DFT results

Ti5MgN6 (space group C2/m) | r²SCAN | calculated density: 5.07 g/cc | formation energy with respect to competing phases: -8 meV per atom | cohesive energy: 6.32 eV atom⁻¹ | Fermi-level density of states: 0.34 per eV per atom
La5Sr3Li4O12 (space group Pm) | r2SCAN+rVV10 | magnetic moment per atom: 0.00 μ_B/atom
SnGa2MgN4 (space group I-42m) | QSGW | computed electronic band gap: 3.42 eV
InCu2La (space group Fm-3m), compare: mixture | PBEsol against the same mixture relaxed again | energy above the competing phase assemblage at the GGA-PBEsol level: 52 meV per atom
K2TeOF4 (space group Cmcm) | HSE06 | computed electronic band gap: 6.41 eV
Hf2RbN3 (space group I4/mmm) | r²SCAN | E_form: -1.54 eV atom⁻¹
LaAgC2O6 (space group Pmc2_1) | r2SCAN+rVV10 | V/N: 12.2 A^3/atom
Ga10NiCe2 (space group I4/mmm), (107) facet | PET-MAD, on structures that it relaxed and DFT didn't (remark: on (107), next to Ce and Ga) | dissociative adsorption barrier of gas-phase N2 (MLIP, on MLIP-relaxed structures): 1.72 eV | energy barrier for N2(ads) dissociation from a machine learning force field (MLFF), with structures optimised by the same model: 2.02 eV | transition-state energy ETS for dissociative adsorption of N2 (ML force field for both relaxation and energies): 1.72 eV | dissociative adsorption energy of N2 with fragments on neighboring sites, relaxed and evaluated with a machine-learned potential: 0.41 eV
Rb4SCl2 (space group I4_1/amd) | r2SCAN+rVV10 | V/N: 36.7 A^3/atom
InYEu (space group P6_3/mmc), (10-12) facet | RPBE | RPBE-calculated hydrogen adsorption energy ΔE_H*: -0.81 eV | RPBE-calculated adsorption energy E_ads for NH: -1.85 eV | H adsorption energy minus NH adsorption energy (RPBE): 1.05 eV
Sc2C (space group P-3m1) | r²SCAN | computed electronic band gap: 0.00 eV
Sn2Te5 (space group C2/m) | r²SCAN | calculated density: 5.63 g/cc | formation energy with respect to competing phases: 60 meV per atom | cohesive energy: 2.65 eV atom⁻¹
CdZr3O (space group Cmcm), (021) facet | r²SCAN | WF: 4.08 eV
NaMgBO3 (space group C2/c) | a hybrid's calculation of manganese's light (HSE06 ΔSCF on r2SCAN+U's structure, scaled to measurement) | Mn²⁺ emission energy: 1.708 eV
Sr3(BO3)P (space group P63/mmc) | QSGW | minimum vertical gap Eg,dir in qsGW: 4.32 eV
Ti7Mo(CO3)16 (space group P-1), (-111) surface | r²SCAN | surface energy σ: 0.52 J/m2
HfZr2Mn9 (space group P3m1) | r²SCAN | computed electronic band gap: 0.00 eV
β-HfF4 | r²SCAN | r2SCAN high-frequency relative permittivity: 2.61
AlHf3Ge5 (space group Amm2) | r²SCAN | E_form: -0.51 eV atom⁻¹
TaHfTe (space group P4/nmm) | r²SCAN | V/N: 23.6 A^3/atom
GaPdCu2 (space group P4/mmm) | r2SCAN+rVV10 | modulus of elasticity in shear: 44 GPa | Young's modulus: 121 GPa
InRhY (space group P-62m) | r²SCAN | bulk elastic modulus: 106 GPa
Rb2(OH)Br (space group P21/m) | HSE06 | computed electronic band gap: 5.05 eV
MgLa2O2Se2 (space group Ibam) | r²SCAN | modulus of elasticity in shear: 31 GPa | Young's modulus: 79 GPa